Calculated properties

B3LYP predicts that brownmillerite Co2Sr2O5 (space group Ima2, no. 46) has a shear modulus of a randomly oriented polycrystal of 46.1 GPa, an aggregate Young's modulus of 117 GPa, a polycrystalline Poisson's ratio ν of 0.272, an elastic stiffness coefficient c11 of 121 GPa, an elastic stiffness coefficient c12 of 63.6 GPa and an elastic stiffness coefficient c13 of 54.7 GPa.

BLYP gives RbInS2 (space group C2/c) a cell length a of 11.572 Å, a b of 11.572 Å, a lattice constant c of 16.112 Å and a crystallographic angle β of 100.41 deg. Experimentally, RbInS2 (C2/c) has a = 11.065, b = 11.064, c = 15.58 Å (single crystal, 153 K, single-crystal X-ray diffraction, on the paper's own axes).

revPBE+D3 predicts that orthorhombic Pb3B3O10N (space group Pnma, no. 62) (remark: D3 may have made this false) has a cell volume per atom of 13.9 Å³ per atom. Experimentally, it has a volume of 13.46 Å³/atom (293 K, diffraction).

revTPSS predicts that double hexagonal close-packed La has a spin moment per La atom of 0.00 μB.

HSE06 gives CdCl2-type CoCl2 (on the r2SCAN structure) (remark: on the structure from r²SCAN) an ε_inf of 3.27.

BLYP gives hexagonal Mo5Ge3 (space group P6_3/mcm, no. 193) a net magnetization of 0.00 Bohr magnetons per atom.

revPBE predicts that C15 Cr2Zr has a shear modulus of a randomly oriented polycrystal of 55.7 GPa, an aggregate Young's modulus of 151 GPa, a polycrystalline Poisson's ratio ν of 0.355, an elastic stiffness coefficient c11 of 242 GPa, an elastic stiffness coefficient c12 of 139 GPa and an elastic stiffness coefficient c13 of 139 GPa.

PBEsol with its own U and V predicts that sperrylite (PtAs2) (on the r2SCAN structure) has a theoretical band gap of 0.00 eV. In the lab, it shows a band gap of 0.8 eV (polycrystal, thermal gap, approximate, sintered sample, from 700-1000 K data, resistivity vs temperature).

r²SCANh gives sigma-Ta2Al (space group P42/mnm) a cell volume per atom of 16.9 Å³ per atom.

HSEsol predicts that Be4Si2O7(OH)2 (space group Cmc21) has a cell volume per atom of 8.8 Å³ per atom. Measurements on it find a volume of 8.94 Å³/atom (diffraction).

BEEF-vdW gives orthorhombic SnGa2GeS6 (space group Fdd2, no. 43) a ΔHf of -0.52 eV/atom.

optB88-vdW predicts that MgCu2-type Al2Gd has a ΔHf of -0.55 eV/atom.

B3LYP gives orthorhombic Ni2Si a cell length a of 5.384 Å, a b of 3.630 Å and a lattice constant c of 6.931 Å. Experiment gives Ni2Si (Pnma) a = 4.99, b = 3.72, c = 7.06 Å (diffraction, on the paper's own axes).

RPBE gives RuSe2 (space group Pa-3) a ΔHf of -0.30 eV/atom. Experiment gives it a formation enthalpy of -162.1 kJ/mol (298.15 K, static decomposition pressures).

rev-vdW-DF2 gives zinc-blende AlP (space group F-43m) an elastic stiffness coefficient c33 of 126 GPa, an elastic stiffness coefficient c44 of 61.4 GPa and an elastic stiffness coefficient c66 of 61.4 GPa.

HSE06 predicts that inverse spinel Fe2NiO4 (space group Imma, no. 74) has a ΔHf of -1.72 eV/atom. As measured, Fe2NiO4 (trevorite, Fd-3m) has a formation enthalpy of -1070.5 kJ/mol (298 K).